As measured, unstrained Ta2O5 (Pmmm) has a volume of 12.73 Å³/atom (diffraction). With DFT (PBE), we obtain for Ta2O5 (space group Pmm2) (-1% uniaxial strain along [100]) a volume of 13 Å³/atom. As measured, NbIr3 (Pm-3m) has a volume of 14.72 Å³/atom (diffraction). Calculations on NbIr3 (space group Pm-3m) with DFT (PBEsol) yield a volume of 15 Å³/atom. With DFT (r2SCAN), we obtain for LiTi$_{3}$O$_{4}$ (space group Cmmm, No. 65) (at p = 20 GPa) a volume of 8 Å³/atom. Experiment gives unstrained RuSb2 (Pnnm) a volume of 21.05 Å³/atom (diffraction). Calculations on marcasite-type RuSb$_{2}$ ((001) in-plane biaxial strain of -1%) with TPSS yield a volume of 21 Å³/atom. With DFT (r2SCAN), we obtain for PdNi7Ge4Si4 (space group Pm) (+0.8% uniaxial strain along [001]) a volume of 13 Å³/atom. Calculations on Sn$_{2}$ZrTiO$_{6}$ (space group P4mm, No. 99) with MACE-MPA-0 (machine-learned potential) (remark: doubtful: it relaxed to a cell whose proportions differ from the given one's by over 8%) yield a volume of 15 Å³/atom. With PBE+U, we obtain for Li2CrI6O18 (space group P3) a volume of 15 Å³/atom. In experiments on unstrained AgBiSe2 (R-3m), the volume is 24.77 Å³/atom (diffraction). Calculations on rhombohedral AgBiSe2 (space group R-3m) (+1.2% biaxial strain in the (11-20) plane) with SevenNet-0 (machine-learned potential) yield a volume of 26 Å³/atom. Measurements on SrTiO3 (Pm-3m) find a volume of 11.91 Å³/atom (diffraction). With DFT-LDA, we obtain for cubic SrTiO$_{3}$ (space group Pm-3m, No. 221) a volume of 11 Å³/atom. In the lab, Nd3Co11B4 (P6/mmm) shows a volume of 12.37 Å³/atom (diffraction). With DFT (PBE), we obtain for Nd$_{3}$Co$_{11}$B$_{4}$ (space group P6/mmm, No. 191) a volume of 12 Å³/atom. Calculations on Gd2NCl3 (space group Pbcn) with PBE+U yield a volume of 23 Å³/atom. As measured, unstrained CuInS2 (I-42d) has a volume of 21.22 Å³/atom (diffraction). With DFT (PBE), we obtain for CuAu-ordered CuInS$_{2}$ (+1% axial strain in the [100] direction) a volume of 22 Å³/atom. With DFT-LDA, we obtain for Sn2Pb3Si3 (space group Pm) (at 1.5 GPa) a volume of 29 Å³/atom. With SevenNet-l3i5 (machine-learned potential), we obtain for Co$_{3}$RuGeSi$_{3}$ (space group R3, No. 146) a volume of 12 Å³/atom. Calculations on Si$_{3}$C (space group P-4m2, No. 115) with DFT (r2SCAN) yield a volume of 15 Å³/atom. Calculations on ordered Sn$_{0.3}$Si$_{0.2}$Ge$_{0.5}$ (space group R3m, No. 160) with DFT (r2SCAN) yield a volume of 26 Å³/atom. Calculations on Hf$_{9}$V$_{4}$Si (space group P6$_{3}$/mmc, No. 194) with DFT (PBE) yield a volume of 19 Å³/atom. With PET-OMat-S (machine-learned potential), we obtain for GaAlN2 (space group P3m1) (+0.75% biaxial strain in the (11-20) plane) a volume of 11 Å³/atom. Calculations on InBNAs (space group P-6m2, No. 187) with PET-MAD-S 1.6+D3(BJ) (machine-learned potential) yield a volume of 19 Å³/atom. With MACE-MPA-0 (machine-learned potential), we obtain for CoRh2O4 (space group Fd-3m) (+1% biaxial strain in the (001) plane) a volume of 11 Å³/atom. With PET-OMAD-S (machine-learned potential), we obtain for SnAsGe$_{2}$ (space group Pmm2, No. 25) a volume of 21 Å³/atom. With rigid-ion Morse (force field), we obtain for TiSiO$_{4}$ (space group I-4, No. 82) a volume of 20 Å³/atom. Calculations on Al2SeS (space group P-6m2) with r2SCAN+rVV10 yield a volume of 23 Å³/atom. With PBE+D3(BJ), we obtain for BiVTe$_{4}$ (space group P-6m2, No. 187) a volume of 27 Å³/atom.